DFT results

[PBEsol] Ta2Cu (space group Fmmm): mean atomic volume = 15.6 Å³ per atom
[SevenNet-0 (machine-learned potential)] RuSbP (space group Pmn21): mean atomic volume = 18.4 Å³ per atom
[r2SCAN] rhombohedral PbZrO3 (space group R3c, #161): mean atomic volume = 14.5 Å³ per atom [measured: PbZrO3 (Pbam): volume = 14.25 Å³/atom (300 K, diffraction)]
[HSE06] Ge1 O4 Sr2 (space group I4/mmm, #139): mean atomic volume = 13.0 Å³ per atom
[PET-OMAD-S (machine-learned potential)] Ag1 Ca2 (space group I4/mcm, #140): mean atomic volume = 29.6 Å³ per atom
[r2SCAN] Al5 Ir1 Ni3 Pt1 (space group P4mm, #99): mean atomic volume = 12.6 Å³ per atom
[r2SCAN] Ca1 Ir1 Ta1 (space group P4/nmm, #129): mean atomic volume = 23.5 Å³ per atom
[PBEsol] Cu2 S1 Te2 Zr1 (space group C2/m, #12): mean atomic volume = 22.5 Å³ per atom
[PBEsol] ZrGe (space group Pnma): mean atomic volume = 18.3 Å³ per atom
[PET-OMAD-S+D3(BJ) (machine-learned potential)] Br1 H4 Sb1 (space group P4/nmm, #129): mean atomic volume = 13.5 Å³ per atom
[PBEsol] Al5 Cu2 Ni3 (space group Cmmm, #65): mean atomic volume = 12.2 Å³ per atom
[EAM (force field)] Fe5 Ta1 Ti4 (space group P4/mmm, #123): mean atomic volume = 14.0 Å³ per atom
[HSE06] As2 O2 Sr2 Zn3 (space group I4/mmm, #139): mean atomic volume = 17.8 Å³ per atom
[r2SCAN+D3(BJ)-ATM] SrRu2Ga5 (space group C2/m): mean atomic volume = 18.3 Å³ per atom
[MACE-MPA-0 (machine-learned potential)] Ag3 Ba1 O6 Sr2 (space group C2/m, #12): mean atomic volume = 16.1 Å³ per atom
[PBEsol] Ta2 W1 (space group P-3m1, #164): mean atomic volume = 16.9 Å³ per atom